Computed values

orthorhombic ordered Sn0.5Si0.5O2 (space group Cmmm), +2.4% equibiaxial strain in (010) by GW (G₀W₀@PBE) => calculated energy gap 3.41 eV
Ba2PbTi3O9 (space group P4/mmm), on the lattice of Ba2PbHf3O9 by LDA => calculated minimum direct energy gap 1.650 eV
rhombohedral SnTiCs4I12 (space group R-3m) by MACE-MPA-0 (machine-learned potential) => lowest Γ-point phonon frequency excluding acoustic modes (imaginary reported as negative) 12.68 cm-1
CdSnO2 (space group P4mm), at 1.5 GPa by r2SCAN+rVV10 => lattice parameter along the a axis 3.865 angstrom, unit cell dimension c 4.288 angstrom, density ρ 6.821 g/cm³, mean NN distance 2.177 angstrom, distance from tin to the closest atom in its first coordination shell 2.158 angstrom, maximum distance from Sn to its first-shell neighbors 2.158 angstrom
cubic BiTiPb2O6 (space group Fm-3m) by LDA => calculated energy gap 0.00 eV
rhombohedral lead titanate (space group R3m) by LDA => volume 12.0 A^3/atom [experiment: PbTiO3 (P4mm): volume 12.66 Å³/atom (90 K, diffraction)]
rhombohedral Co9WTa2 (space group R3m) by MACE-MPA-0 (machine-learned potential) => C44 98.06 GPa, ν_VRH 0.297, longitudinal wave speed cL in a polycrystal 5.638 km/s, polycrystalline transverse sound velocity 3.032 km/s, Debye temperature from elastic wave velocities 440.3 K
cubic AgRu2Nb (space group Fm-3m) by PET-MAD-S 1.6 (machine-learned potential) => E_f 0.09 eV/atom
α-bismuth selenide by MACE-MPA-0+D3(BJ) (machine-learned potential) => lowest Γ-point phonon frequency excluding acoustic modes (imaginary reported as negative) 42.51 cm-1
monoclinic Cu13Ni2Sb12 (space group C2) by GGA-PBE => net magnetization 0.00 μ_B/atom
W4Se5Te3 (space group Pm) by LDA (remark: doubtful) => CBM effective mass 0.59 m_0
tetragonal strontium stannate (space group I4/mcm) by GGA-PBE => density ρ 6.136 g/cm³, mean NN distance 2.189 angstrom, lattice parameter along the a axis 5.742 angstrom, unit cell dimension c 8.348 angstrom, minimum distance from Sn to any other atom 2.082 angstrom [experiment: SrSnO3 (orthorhombic, Pnma): density 6.56 g/cm³ (powder, X-ray density)]
monoclinic In3Pt4MnPr2 (space group P21/m) by GGA-PBE => E_f -0.68 eV/atom
orthorhombic ZrMo3N2 (space group Amm2), pressurized to 15 GPa by r²SCAN => volume 12.6 A^3/atom
ScAl3O6 (space group Cm) by MACE-MPA-0+D3(BJ) (machine-learned potential) => lowest Γ-point phonon frequency excluding acoustic modes (imaginary reported as negative) 87.25 cm-1
orthorhombic RuTiO4 (space group Cmmm), -1.5% equibiaxial strain in (100) by PET-OMat-S (machine-learned potential) => energy relative to the unstrained structure 8.858 meV atom⁻¹, mean in-plane normal stress in the tension-positive convention -9.066 GPa